Formula & Symmetry & Functional & Remark & Formation energy [eV per atom] & observed \\
\hline
TaRu₂ & Fd3̄m & PET-OMat-S (machine-learned potential) & - & 0.0 & - \\
Co₃Ni₂Si₁₀ & Immm & PBE & - & -0.4 & - \\
LaTiNO₂ & I2₁2₁2₁ & r2SCAN & - & -3.1 & - \\
SrTi₂ZrO₆ & P4/mmm & PBE & - & -2.8 & - \\
Bi4Si3O12 & I-43d & r2SCAN & doubtful: it includes the strain energy of another functional's geometry & -2.2 & - \\
copper indium sulfide (CuInS₂) & P3m1 & PBE+D3 & - & -0.5 & CuInS2 (I-42d): formation enthalpy = -221.7 kJ/mol \\
BiNbO4 & P-1 & LDA & doubtful: it includes the strain energy of another functional's geometry & -2.4 & - \\
ScVC2 & R-3m & PBE & - & -0.5 & - \\
NaSbTe₂ & R3̄m & PBEsol & - & -0.4 & - \\
Cs4Si3S3 & Fmm2 & PBEsol & - & -0.6 & - \\
RuRhAl & P3m1 & MACE-MPA-0 (machine-learned potential) & - & -0.3 & - \\
WHfS2Se2 & Pm & r2SCAN+rVV10 & doubtful: it includes the strain energy of another functional's geometry & -1.0 & - \\
FeYAsS & P4/nmm & SevenNet-l3i5 (machine-learned potential) & doubtful: it relaxed to a cell whose proportions differ from the given one's by over 8% & -0.6 & - \\
HfZr₄S₁₀ & R3̄m & PBEsol & doubtful: it includes the strain energy of another functional's geometry & -1.3 & - \\
double perovskite Ca2MnReO6 & P21/c & PBE+U & - & -2.7 & - \\
BaCaTi₂O₆ & Cm & SevenNet-l3i5 (machine-learned potential) & - & -3.1 & - \\